Computed values

hcp Tm [P63/mmc] / vdW-DF-cx / average volume per atom: 28.9 A^3/atom; vs observed: volume 30.10 Å³/atom (diffraction)
sodium aluminum germanide (NaAlGe) [#129] / vdW-DF3-opt2 / vL: 4.61 km s⁻¹ / shear wave velocity: 2.63 km s⁻¹ / TD: 314 K
AsSeI [#14] / AM05 / average volume per atom: 54.4 A^3/atom; vs observed: volume 30.09 Å³/atom (diffraction)
barium manganese phosphide (BaMn₂P₂) [#139] / HSE06+D3 / TD: 340 K; vs observed: Debye temperature 348 K (ThCr2Si2-type tetragonal, single crystal, calorimetric, low-temperature heat capacity)
AlB2-type chromium diboride / B3LYP, Reuss's bound, as under hydrostatic pressure / bulk modulus K: 217 GPa; vs observed: bulk modulus 240.2 GPa (single crystal, 300 K, rectangular parallelepiped resonance)
SmAlO3 [Pnma] / r²SCAN0 (remark: 4f levels left out) / calculated electronic band gap: 7.31 eV
rocksalt potassium bromide / BLYP / E_form: -1.87 eV atom⁻¹; vs observed: formation enthalpy -392.1 kJ/mol (298 K, thermochemical tables)
potassium gadolinium fluoride (K₃GdF₆) [#14] / r²SCAN+D4 (remark: the highest of several in any direction; with HSE06's ε∞) / longitudinal optical phonon frequency at the Γ point: 444 cm⁻¹
perovskite potassium trifluoronickelate / HSEsol (remark: in its own antiferromagnetic order) / magnetic moment per atom: 0.00 μB per atom
α-lithium zinc orthophosphate / HSE / electronic dielectric constant: 2.46
KPb2Cl5 [P21/c] / r²SCAN+rVV10 (remark: it relaxed far from the starting structure) / E_coh: 3.40 eV atom⁻¹
GdVO₄ (gadolinium orthovanadate) [#141] / BLYP / calculated minimum vertical gap between the valence and conduction bands: 2.89 eV
LuRh₂ Laves phase / BEEF-vdW / lattice parameter along the a axis: 7.513 Å; vs observed: a = 7.404 Å (C15)
gamma-copper monochloride / rev-vdW-DF2 / bulk modulus K: 54 GPa; vs observed: bulk modulus 39.3 GPa (sphalerite)
B2 LuIr [#221] / rVV10 / lattice parameter along the a axis: 3.384 Å; vs observed: a = 3.332 Å (CsCl type)
Pt (platinum) / DFT-LDA / lattice parameter along the a axis: 3.894 Å; vs observed: a = 3.924 Å (fcc)